- SrPt2 [Fd-3m]: DFT-PBEsol electrical resistivity at 300 K 27.2 μΩ cm
- Ba2Mg4Bi3As [Cm]: DFT-PBEsol effective mass of electrons 0.06 m_e
- CaZnO2 [I41/amd]: WC calculated min. direct gap 3.012 eV
- Ag [Fm-3m]: BLYP electronic density of states near the Fermi level (within about 0.2 eV) 0.284 states/eV per atom, average v_F 13.90 10⁵ m/s, G_VRH 17.23 GPa, Young's modulus (Voigt–Reuss–Hill average) 47.68 GPa, C11 81.47 GPa, C12 61.70 GPa [observed: shear modulus = 30.3 GPa (fcc), Young's modulus = 83 GPa (bulk reference value), C11 = 120 GPa (fcc, single crystal, 298 K), C12 = 97.3 GPa (0 K, adiabatic)]
- wurtzite ZnTe [P63mc], +0.8% uniaxial strain along [0001]: DFT-PBEsol energy difference ΔE with respect to the unstrained lattice 0.385 meV/atom, longitudinal stress in uniaxial tension (+) or compression (−) 0.709 GPa
- tetragonal CrB: DFT-PBEsol electronic density of states near the Fermi level (within about 0.2 eV) 0.526 states/eV per atom, G_VRH 244.3 GPa, Young's modulus (Voigt–Reuss–Hill average) 585.1 GPa, C11 593.9 GPa, C12 199.2 GPa, C13 161.5 GPa
- SrMg2 Laves phase: PET-OMAD-S (machine-learned potential) (remark: without LO-TO splitting) highest optical phonon frequency at Γ 236 cm⁻¹
- zinc-blende CdSe [F-43m]: DFT (LDA) hole effective mass (harmonic mean over directions) 0.137 m_e [observed: CdSe (P63mc): hole mass = 0.6 m_e]
- HfZrAlN3 [I4mm]: PET-OMAD-S (machine-learned potential) E_f -1.60 eV per atom
- Li3Sb [Fm-3m], -2.25% uniaxial strain along [111]: DFT-r2SCAN energy difference ΔE with respect to the unstrained lattice 4.020 meV/atom, longitudinal stress in uniaxial tension (+) or compression (−) -2.605 GPa
- zinc-blende BP, -1.2% biaxial strain in the (001) plane: PBEsol+D3(BJ) calculated min. direct gap 3.346 eV [observed: BP (F-43m): smallest direct gap = 4.25 eV (film, photo- and electroreflectance)]
- LuH2 [Fm-3m], on the lattice of LaH2: DFT-r2SCAN electronic density of states near the Fermi level (within about 0.2 eV) 0.243 states/eV per atom, average v_F 6.504 10⁵ m/s, G_VRH 24.11 GPa, Young's modulus (Voigt–Reuss–Hill average) 44.83 GPa, C11 54.07 GPa, C12 -7.39 GPa